Task: estimate the PET-OMat-S (machine-learned potential) result for K2LuAgI6 (Fm-3m).
Answer: mean atomic volume 43.2 Å³/atom

Task: estimate the r2SCAN result for AlCuRuW (Pmmm) (at p = 5 GPa).
Answer: mean atomic volume 13.7 Å³/atom

Q: What does PET-OMat-S (machine-learned potential) give for GeSi5N8 (R-3m) (at 1.5 GPa)?
A: The mean atomic volume is 8.7 Å³/atom.

Task: estimate the PET-OMat-S (machine-learned potential) result for Si2GeC (P1).
Answer: mean atomic volume 15.2 Å³/atom

Q: What does CHGNet 0.3.0+D3(BJ) (machine-learned potential) give for GaBNAs (P-6m2) (at p = 0.5 GPa) (remark: doubtful: it relaxed to a cell whose proportions differ from the given one's by over 8%)?
A: The mean atomic volume is 16.4 Å³/atom.

Measurements on unstrained Mn2P2O7 (C2/m) find a volume of 11.45 Å³/atom (diffraction).
Q: What does SevenNet-0 (machine-learned potential) give for thortveitite-type Mn2P2O7 (C2/m) (+1% biaxial strain in the (100) plane)?
A: The mean atomic volume is 12.1 Å³/atom.

Q: What does PET-OMAD-S (machine-learned potential) give for ordered Mg0.5Cd0.5C6 (P6/mmm)?
A: The mean atomic volume is 12.7 Å³/atom.

When unstrained BN (F-43m) is measured, the volume is 5.91 Å³/atom (diffraction).
Task: estimate the GFN1-xTB (tight binding) result for BN (Fmm2) (+1.2% uniaxial strain along [100]).
Answer: mean atomic volume 9.3 Å³/atom

Q: What does PBE+D3(BJ) give for Hg2AsCl (P3m1)?
A: The mean atomic volume is 26.8 Å³/atom.

Q: What does LDA give for ZnNdSbO (P4/nmm) (+0.75% (001) biaxial strain)?
A: The mean atomic volume is 19.3 Å³/atom.

Q: What does PBEsol give for L11 PtCu (R-3m) (at 12 GPa)?
A: The mean atomic volume is 12.8 Å³/atom.

Task: estimate the AM05 result for Ni2Ir2SiGe3 (Pm) (at p = 8 GPa).
Answer: mean atomic volume 13.4 Å³/atom

Task: estimate the r2SCAN result for ordered Mg0.4Zn0.6O (Cm) (+1.2% (001) biaxial strain).
Answer: mean atomic volume 11.9 Å³/atom

Q: What does PBE give for AlGaInAs3 (P3m1) (-4.5% (0001) biaxial strain)?
A: The mean atomic volume is 23.9 Å³/atom.

When BAsO4 (I-4) is measured, the volume is 11.26 Å³/atom (diffraction).
Q: What does SevenNet-0+D3(BJ) (machine-learned potential) give for cristobalite-type BAsO4 (I-4)?
A: The mean atomic volume is 11.7 Å³/atom.

Experiment gives unstrained MgSiO3 (R-3) a volume of 8.75 Å³/atom (diffraction).
Q: What does PBE give for akimotoite (MgSiO3) (+3% (0001) biaxial strain)?
A: The mean atomic volume is 9.5 Å³/atom.

Task: estimate the PET-OMat-S (machine-learned potential) result for MoZrHf2O8 (P2).
Answer: mean atomic volume 14.1 Å³/atom

Experimentally, AlAs (F-43m) has a volume of 22.67 Å³/atom (diffraction).
Q: What does PBE give for rock-salt AlAs (Fm-3m)?
A: The mean atomic volume is 18.7 Å³/atom.

Task: estimate the PBE result for ordered Ga1.5Al0.5Se3 (Cm).
Answer: mean atomic volume 25.3 Å³/atom

Task: estimate the r2SCAN result for TaAs (I41md).
Answer: mean atomic volume 17.4 Å³/atom

Q: What does PBEsol give for InGaSe2 (I222) (+0.5% uniaxial strain along [010])?
A: The mean atomic volume is 24.5 Å³/atom.

Task: estimate the PBEsol result for Mn6GaSn (P-6m2) (spins ferromagnetic).
Answer: mean atomic volume 12.4 Å³/atom

Task: estimate the MACE-MPA-0 (machine-learned potential) result for Cd2CaPbO4 (P4/mmm).
Answer: mean atomic volume 15.6 Å³/atom

In the lab, unstrained TiEuO3 (Pm-3m) shows a volume of 11.91 Å³/atom (diffraction).
Task: estimate the SevenNet-l3i5 (machine-learned potential) result for cubic TiEuO3 (+1% (001) biaxial strain).
Answer: mean atomic volume 12.4 Å³/atom

Q: What does rigid-ion Morse (force field) give for ordered Ge0.75Si0.25O2 (P2/m) (-1% (100) biaxial strain)?
A: The mean atomic volume is 9.0 Å³/atom.

Task: estimate the PET-OMAD-S+D3(BJ) (machine-learned potential) result for Pb2TiS6 (P-3m1).
Answer: mean atomic volume 20.4 Å³/atom

Task: estimate the PET-MAD-S 1.6 (machine-learned potential) result for cubic perovskite MoBaO3 (at p = 15 GPa).
Answer: mean atomic volume 12.2 Å³/atom

Task: estimate the MEAM (force field) result for Ni6CoMn (P4/mmm) (-1% uniaxial strain parallel to [001]).
Answer: mean atomic volume 11.1 Å³/atom

Q: What does GFN1-xTB (tight binding) give for ordered Sn0.25Si0.75 (P-3m1) (-1% (10-10) biaxial strain)?
A: The mean atomic volume is 23.8 Å³/atom.

Task: estimate the PET-OMat-S (machine-learned potential) result for ordered Ta0.5Nb0.5C (P-6).
Answer: mean atomic volume 12.4 Å³/atom

Task: estimate the GFN1-xTB (tight binding) result for SbB5P6 (Amm2).
Answer: mean atomic volume 17.1 Å³/atom

When LaP (Fm-3m) is measured, the volume is 27.34 Å³/atom (diffraction).
Q: What does PBEsol give for NaCl-type LaP?
A: The mean atomic volume is 26.8 Å³/atom.